Simulation summary

Within DFT-PBE, TiNbN2 (space group P-6m2) is found to have a min. optical phonon freq. at Γ (imag. as negative) of 190.6 1/cm. An isolated sheet of orthorhombic germanium selenide (2-layer slab) was studied in hybrid DFT (HSE06), where its ionization potential (IP) equals 4.8 eV. In experiments on GeSe (orthorhombic (GeS-type, Pnma)), the ionisation energy is 5.47 eV (photoemission). An isolated sheet of Sn3SeS5 was studied in DFT-PBEsol (remark: doubtful), where its ionization potential (IP) equals 6.5 eV. Within MACE-MPA-0+D3(BJ) (machine-learned potential), AlIn2N3 (space group Cmc21) is found to have a mean atomic volume of 14 Å³ per atom. Within DFT (LDA), CoAgCu (space group I4mm) is found to have a unit cell dimension a of 2.611 Å, a cell length c of 10.95 Å, a mass density of 10.25 g/cm^3, an average nearest-neighbour interatomic distance of 2.495 Å and a minimum nearest-neighbour distance of 2.437 Å. Within PET-OMat-S (machine-learned potential), the magnesium germanium nitride(11-20) surface (space group P3m1) (8.0 Å thick) is found to have a surface energy γ of 1.1 J/m². Within DFT-PBE, the (11-20) surface of BeTiB (space group P-6m2) (8.2 Å film) is found to have a work function of 4.3 eV. Within GLLB-SC, the (110) surface of zinc-blende ZnSe (space group F-43m) (12.0 Å film) is found to have a calculated E_g^dir of 3.049 eV. Experimentally, bulk ZnSe (cubic, F-43m) has a band gap of 2.67 eV (300 K). Within DFT (r2SCAN), cubic barium titanate is found to have a mean atomic volume of 13 Å³ per atom. In the lab, it shows a volume of 13.14 Å³/atom (298 K, diffraction). Within optB88-vdW, an isolated sheet of HfSSe (space group C2/m) (1L) (remark: doubtful: the k-points may have missed a band edge, or a crossing of bands) is found to have an effective mass of electrons of 0.40 mₑ. A neutral interstitial lithium atom in sodium telluride (space group Fm-3m) (tellurium-rich, 24 atoms/cell) was studied in DFT-PBEsol, where its defect formation enthalpy ΔH_f equals 0.7 eV. Within DFT (r2SCAN), 3R-silver gallium oxide is found to have a mean atomic volume of 12 Å³ per atom. Measurements on AgGaO2 (Pna21) find a volume of 13.59 Å³/atom (293 K, diffraction). Within DFT-PBE, the (100) surface of GaAlO3 (space group Pmn21) (10.7 Å film) (remark: doubtful: it includes the strain energy of another functional's geometry) is found to have a surface energy γ of 1.1 J/m². the CoPdGe(100) surface (space group P4/nmm) (5.4 Å thick) was studied in DFT-PBEsol, where its average nearest-neighbour interatomic distance equals 2.392 Å, its separation of the film's two opposite outermost atomic planes equals 3.744 Å and its minimum nearest-neighbour distance equals 2.339 Å. Within DFT-PBEsol, titanium dioxide (space group Pnma) is found to have a calculated E_g^dir of 3.294 eV. Experiment gives TiO2 (anatase, I41/amd) a smallest direct gap of 3.5 eV. HfWCo2Si2 (space group Pmc2_1) was studied in PET-OMat-S (machine-learned potential) (remark: without LO-TO splitting), where its highest optical phonon frequency at Γ equals 457 1/cm. The (100) surface of Cu2Sb-type MnAlGe (space group P4/nmm) (3.8 Å film) was studied in DFT-PBEsol, where its surface energy γ equals 1.6 J/m². The (11-20) surface of MgHgSe2 (space group R3m) (10.7 Å film) was studied in SevenNet-0 (machine-learned potential), where its surface energy γ equals 0.3 J/m². ordered Mg0.25Cd0.75O (space group Cm) was studied in hybrid DFT (HSE06), where its calculated E_g^dir equals 1.669 eV. Within DFT-PBE, Zr2SiGeO8 (space group I-4) is found to have a formation energy referenced to the I41/a phases of ZrGeO4 and ZrSiO4 of 5.366 meV/atom. Within SevenNet-0+D3(BJ) (machine-learned potential), magnesium metasilicate (space group C2/m) is found to have a Hill shear modulus of 81.97 GPa, a modulus of elasticity (Hill average) of 199.7 GPa, a Voigt-Reuss-Hill Poisson ratio ν_VRH of 0.218, a polycrystalline longitudinal sound velocity of 8.265 km s⁻¹, a polycrystalline transverse sound velocity of 4.964 km s⁻¹ and a θ_D from elastic constants of 758.2 K. When MgSiO3 (Pbca) is measured, the Debye temperature is 732 K (single crystal, from elastic constants, mean sound speed from measured single-crystal elastic constants). When MgSiO3 (Pnma) is measured, the transverse speed of sound is 6.56 km/s (isotropic average of Brillouin elastic constants). When MgSiO3 (orthorhombic) is measured, the Poisson's ratio is 0.216 (single crystal, 298 K, Hill average from single-crystal elastic constants, Brillouin scattering). When MgSiO3 (perovskite, Pnma) is measured, the shear modulus is 184.2 GPa (298 K, Voigt-Reuss-Hill average) and the longitudinal speed of sound is 10.7 km/s (300 K). When MgSiO3 (phase not stated) is measured, the Young's modulus is 90 GPa (ceramic). Within DFT-PBEsol, the (001) surface of InTaS2Se2 (space group P21/c) (6.3 Å film) is found to have a surface energy γ of 0.3 J/m². the rock-salt titanium nitride(001) surface (space group Fm-3m) (16.8 Å thick) was studied in DFT-PBE, where its density of states within about 0.2 eV of the Fermi energy equals 0.414 states/eV per atom. the zinc-blende hafnium carbide(110) surface (space group F-43m) (8.9 Å thick) was studied in DFT (LDA) (remark: doubtful), where its work function equals 3.0 eV. When HfC (Fm-3m) is measured, the work function is 3.4 eV. GeSi4 (space group C2/m) was studied in DFT-PBE, where its heat of formation equals 0.0 eV/atom. MnP-type PtGe (space group Pnma) was studied in SevenNet-l3i5 (machine-learned potential), where its heat of formation equals -0.5 eV/atom. Experimentally, it has a formation enthalpy of -91 kJ/mol (by direct synthesis calorimetry). Platinum incorporated on the palladium sublattice in palladium silicide (space group I4/mmm) (biaxial ε_∥ = +1.5% on (001), doping level 1/16) was studied in MS2 (remark: doubtful: it includes the strain energy of another functional's geometry), where its energy of substitution equals -0.2 eV. Within rev-vdW-DF2, FePTe3 (space group C2/m) is found to have a calculated E_g of 0.0 eV. Cu3CdAl8 (space group Cmmm) was studied in PBE+D4, where its density of states within about 0.4 eV of the Fermi energy equals 0.274 states/eV per atom. Within PBE+D3(BJ), Ga2CS (space group R3m) is found to have a calculated E_g^dir of 0.967 eV. Within rigid-ion Morse (force field), the ordered Sn0.5Ge0.5O2(100) surface (space group I-4m2) (5.9 Å thick) is found to have a surface energy γ of 1.6 J/m². Ga4AlAsP2Sb2 (space group Cm) was studied in DFT (LDA), where its heat of formation equals -0.3 eV/atom.